First-principles data

Hg₄ZnSe₂Te₃ (R3m)
functional: DFT-r2SCAN
heat of formation: -0.3 eV/atom

D019 WCo₃
functional: HSEsol
magnetic moment per atom: 0.6 μB per atom

Cd₃STe₂ (Cmc2₁)
functional: DFT-PBEsol
heat of formation: -0.5 eV/atom

Mg₂HfTiN₄ (P2/m)
functional: B3PW91
calculated band gap Eg: 2.0 eV

Be₃Cd₂Zn₂Te₇ (R3m)
functional: DFT-PBEsol
calculated band gap Eg: 1.3 eV

H (Pa-3), at 3 GPa
functional: vdW-DF
lowest zone-centre optic mode frequency (negative when imaginary): 66.95 cm-1

ZnFeSe₂ (P-4m2)
functional: rVV10
remark: not the ground state
heat of formation: -0.2 eV/atom

IrPtSn₄ (P4/mmm)
functional: DFT (LDA)
remark: without LO-TO splitting
top zone-centre optical mode: 191 cm-1

RuRhGaGe (F-43m), in the RuCoGaGe lattice
functional: DFT-PBEsol
density of states N(E) averaged over approximately EF ± 0.2 eV: 0.257 states/eV per atom
Fermi-surface average of vF: 4.093 10⁵ m/s
intraband plasma frequency ωp (isotropic average): 4.419 eV
(ρλ)_avg over directions: 19.36 10⁻¹⁶ Ω m²

Ti₂Ta₅W (C2)
functional: DFT-r2SCAN
longitudinal wave velocity of the polycrystalline aggregate: 4.378 km/s
polycrystalline transverse sound velocity: 2.112 km/s
θD from the mean sound velocity: 272.5 K

Mg2InHf3Ir6 (Immm)
functional: DFT-r2SCAN
atomic volume: 16 Å³/atom

SrBaSi (P4₂/mmc)
functional: Hartree-Fock
calculated minimum direct energy gap: 4.469 eV

Al₅P₃Sb₂ (R3m)
functional: r2SCAN+SOC
heat of formation: -0.5 eV/atom

RbCdYBr₅Cl (P1), +1% [001] uniaxial strain
functional: DFT-PBEsol
strain-induced change in total energy: 0.074 meV atom⁻¹
uniaxial normal stress (compression negative): 0.065 GPa

LaAgOSe (P4/nmm), +2% [001] uniaxial strain
functional: vdW-DF2
atomic volume: 22 Å³/atom

Ag₂CdGeSeTe₃ (Cm), +2% [100] uniaxial strain
functional: DFT-PBEsol
remark: without LO-TO splitting
top zone-centre optical mode: 231 cm-1

Al₄GaP₃Se₃ (Pmm2)
functional: DFT (LDA)
hole effective mass (harmonic mean over directions): 0.686 m_0
E_mix (ref. Ga₅P₃Se₃ and Al₅P₃Se₃, both Pmm2): -7.466 meV atom⁻¹

ZnZrO₃ (R3c)
functional: MACE-MPA-0 (machine-learned potential)
compression modulus: 147 GPa

In₄Ga₃AlSb₈ (P-4m2)
functional: DFT-r2SCAN
remark: doubtful: the gap is so narrow that the bands may be inverted
hole effective mass (harmonic mean over directions): 0.045 m_0

BN (F-43m), +1.2% [111] uniaxial strain
functional: non-SCC DFTB (tight binding)
atomic volume: 6 Å³/atom
observed: unstrained BN (F-43m): volume = 5.91 Å³/atom (diffraction)

MgZn₂F₆ (P-31m), at 4 GPa
functional: DFT-r2SCAN
remark: without LO-TO splitting
top zone-centre optical mode: 507 cm-1

BeHg3S2Se2 (Fmm2), -2% biaxial strain in the (001) plane
functional: DFT-r2SCAN
strain-induced change in total energy: 3.760 meV atom⁻¹
avg. in-plane stress (+ = tension): -1.274 GPa

VPd (Pmma)
functional: DFT-HSE06
atomic volume: 14 Å³/atom

Ga₅AlN₆ (Cmmm), (001) biaxial strain, ε∥ = +2%, ε⊥ = 0
functional: HISS
calculated minimum direct energy gap: 2.848 eV